First-principles data

| Compound | Symmetry | Case | Theory | Remark | Result | measured |
|---|---|---|---|---|---|---|
| C14 Laves phase NbFe2 | P63/mmc | -4.5% (0001) biaxial strain, out-of-plane dimension fixed | DFT (PBEsol) | - | total magnetic moment per atom 0.14 μB per atom | - |
| CrTi2TaC4 | Cmmm | +1% uniaxial strain along [001] | DFT (PBE) | - | volume per atom 10.1 Å^3/atom | - |
| rhombohedral NaNbO3 | R3c | (0001) biaxial strain, ε = +2.4% | WC | - | strain-induced change in total energy 9.818 meV per atom; average in-plane normal stress (+ tensile, − compressive) 5.231 GPa | - |
| Co2OS | R-3m | magnetic moments reversed on every other (11-20) plane | DFT (PBEsol) | - | total magnetic moment per atom 0.00 μB per atom | - |
| YScN2 | Cm | - | DFT (PBE) | doubtful: it includes the strain energy of another functional's geometry | ΔE vs. C2/m order -10.06 meV per atom | - |
| LiB | P63/mmc | - | r2SCAN meta-GGA | - | volume per atom 10.8 Å^3/atom | - |
| rutile TiO2 | - | (001) biaxial strain, ε = -1.5% | GFN1-xTB (tight binding) | - | calculated E_g 1.45 eV | unstrained TiO2 (rutile, P42/mnm): band gap 3.05 eV |
| Y3Sc2InSb6 | P3m1 | - | PET-OMAD-S (machine-learned potential) | - | Voigt–Reuss–Hill shear modulus 26.68 GPa; VRH-averaged elastic modulus E 70.00 GPa; elastic tensor component C11 96.76 GPa; elastic tensor component C12 37.49 GPa; elastic tensor component C13 51.09 GPa; elastic tensor component C33 85.70 GPa | - |